Computed values

PbCaFe₂O₆ (space group P4/mmm); LAK; total magnetic moment per atom 0.8 μB per atom
La₂CuVS₆ (space group Fm3̄m); DFT-PBE; total magnetic moment per atom 0.1 μB per atom
FePd (iron palladium) (space group Pm3̄m), under 3 GPa; DFT (LDA) (remark: not the ground state); total magnetic moment per atom 1.6 μB per atom; vs lab value: FePd (alloy, Fm-3m) at ambient pressure: saturation moment per atom = 1.685 μB (magnetic induction)
K₂CuF₄ (potassium tetrafluorocuprate(II)) (space group P2₁/c); DFT-PBE; total magnetic moment per atom 0.1 μB per atom
Ni₃Pt (space group Pm3̄m), same cell size and shape as Ni₃Fe; DFT-r2SCAN (remark: doubtful); total magnetic moment per atom 0.6 μB per atom; vs lab value: unstrained Ni3Pt (Cu3Au type (L1_2), ordered, Pm-3m): saturation moment per atom = 0.38 μB (annealed, ordered; extrapolated to 0 K)
Rb₃VF₈ (space group P6₃mc); PBE+U; total magnetic moment per atom 0.0 μB per atom
AuMn2VO4 (space group Pmmm); LDA (VWN); total magnetic moment per atom 1.3 μB per atom
Mn₂PtPdNi₄ (space group Pmmm); DFT-PBEsol; total magnetic moment per atom 1.2 μB per atom